First-principles data

In the lab, ZrO2 (monoclinic, P21/c) shows a formation enthalpy of -1080 kJ/mol (298 K). According to LDA, ZrO2 [P42/nmc] (remark: doubtful: it includes the strain energy of another functional's geometry) has a ΔEf of -3.9 eV atom⁻¹. At the PBEsol level, rhombohedral Al2As3In2P [R3m, No. 160] (applied [1-100]–[11-20] shear of +1.12%) shows a lowest ω_opt(Γ) (< 0 if imaginary) of 41.58 cm-1. At the LDA level, Mo3Co [Cmmm] shows a ΔEf of 0.0 eV atom⁻¹. According to PBEsol, half-Heusler FeSbV has a ΔEf of -0.3 eV atom⁻¹. According to MACE-MPA-0 (machine-learned potential), orthorhombic N4NbTiW2 [Pmm2, No. 25] has a cell volume per atom of 10 Å3/atom. According to r²SCAN, rhombohedral CdIn4O8Zn [R3m, No. 160] (+0.8% biaxial strain parallel to (0001)) has a lowest ω_opt(Γ) (< 0 if imaginary) of 78.20 cm-1. At the r²SCAN level, hexagonal AgBaSn [P-6m2, No. 187] shows an in-plane ρλ product of 38.90 10⁻¹⁶ Ω m² and a ρλ product along [001] of 14.49 10⁻¹⁶ Ω m². According to PET-OMAD-S (machine-learned potential), tetragonal AlAsInP [P-4m2, No. 115] has a cell volume per atom of 24 Å3/atom. According to PET-MAD-S 1.6 (machine-learned potential), trigonal Au2Pt3 [P-3m1, No. 164] has a lowest ω_opt(Γ) (< 0 if imaginary) of 20.29 cm-1. According to HSE06, monoclinic NiV [P2_1/m, No. 11] (uniaxial strain ε = -1.6% along [010]) (remark: without LO-TO splitting) has a maximum zone-center phonon frequency (no LO-TO splitting) of 320 cm-1. At the r²SCAN level, rhombohedral Al2Ir3Zr2 [R-3m, No. 166] shows a cell volume per atom of 17 Å3/atom. At the PBEsol level, trigonal DyMn2O6 [P-31m, No. 162] shows an a-axis lattice constant of 4.857 Å, a c of 4.751 Å, a D_calc of 6.301 g/cm³ and a mean nearest-neighbour (NN) spacing of 1.903 Å. According to PET-OMAD-S+D3(BJ) (machine-learned potential), tetragonal CsKNa2Te2 [P4mm, No. 99] (remark: without LO-TO splitting) has a maximum zone-center phonon frequency (no LO-TO splitting) of 190 cm-1. According to r²SCAN, rhombohedral Bi3Ga5PSb [R3m, No. 160] (remark: without LO-TO splitting) has a maximum zone-center phonon frequency (no LO-TO splitting) of 327 cm-1. According to PBEsol, tetragonal AsBeCs [P4/nmm, No. 129] has a ΔEf of -0.3 eV atom⁻¹. According to PET-OMat-S (machine-learned potential), rhombohedral CdK2Rb2Sb2 [R-3m, No. 166] has a second-order elastic constant C44 of 4.36 GPa, a Poisson's ratio (Voigt–Reuss–Hill average) of 0.255, a longitudinal wave speed cL in a polycrystal of 2.545 km s⁻¹, a speed of sound (shear waves, polycrystal) of 1.460 km s⁻¹ and a θD from the mean sound velocity of 132.4 K. At the MACE-MPA-0 (machine-learned potential) level, TaCoAl [Imma] shows a ΔEf of -0.4 eV atom⁻¹. At the SevenNet-0 (machine-learned potential) level, orthorhombic Ni2PdPtV2 [Pmm2, No. 25] shows a speed of sound (shear waves, polycrystal) of 1.989 km s⁻¹ and a θD from the mean sound velocity of 285.3 K. At the r²SCAN+rVV10 level, monoclinic AuCoNa2O4 [Cm, No. 8] (biaxially strained by +1.5% in the (100) plane, cell otherwise fixed) shows a magnetization M of 0.0 Bohr magnetons per atom. According to HSE06, B2AsN [P-4m2] (+1% biaxial strain in the (001) plane) has a computed smallest valence-to-conduction band gap at the same k-point of 0.680 eV, an energy relative to the unstrained structure of 2.726 meV/atom and an average in-plane stress (tensile positive) of 4.542 GPa. At the PET-OMat-S (machine-learned potential) level, MgZnO2 [P-4m2] (-4.5% biaxial strain in the (001) plane, other dimensions held) shows an energy relative to the unstrained structure of 44.64 meV/atom and an average in-plane stress (tensile positive) of -14.17 GPa. According to PBEsol, monoclinic GaO4Sb [C2/m, No. 12] (same cell size and shape as ScSbO4) (remark: without LO-TO splitting) has a maximum zone-center phonon frequency (no LO-TO splitting) of 778 cm-1. In experiments on SeZn (F-43m), the static permittivity is 9.12 (300 K). According to PBEsol, SeZn (remark: doubtful) has a static dielectric constant of 10. At the HSE06 level, NaAlTe2 [I-42d] shows a cell volume per atom of 34 Å3/atom.